Cr2I5Cl, sheet; r2SCAN; largest spin moment on one atom 2.936 μB
rhombohedral NiTiCl$_{6}$ (R3, #146), 2D sheet, 2-layer-thick film; PBE; largest spin moment on one atom 1.449 μB
monoclinic KFeSe$_{2}$ (C2/c, #15); PBEsol; largest spin moment on one atom 2.691 μB; vs lab value: ordered moment = 3 μB (powder, for Fe, neutron diffraction)
trigonal SnPtS$_{2}$Se$_{2}$ (P3m1, #156), phosphorus replacing selenium (site 1 of 2), 1/8 substitution; HSE06; largest spin moment on one atom 0.177 μB
hexagonal ordered W$_{0.5}$Mo$_{0.5}$S$_{2}$ (P$\bar{6}$m2, #187), iron replacing molybdenum, 1/4 substitution; PBE+D3(BJ); largest spin moment on one atom 1.763 μB
monoclinic Na$_{2}$CeYSe$_{4}$ (C2/m, #12); PBEsol; largest spin moment on one atom 0.921 μB
rhombohedral LiCrSSe (11$\bar{2}$0) surface (R3m, #160), 5.4 Å thick film; PBE; largest spin moment on one atom 2.918 μB
ilmenite NiTiO3 (R-3); HSE03 (remark: not the ground state); largest spin moment on one atom 1.686 μB; vs lab value: ordered moment = 2.3 μB (for Ni, neutron diffraction)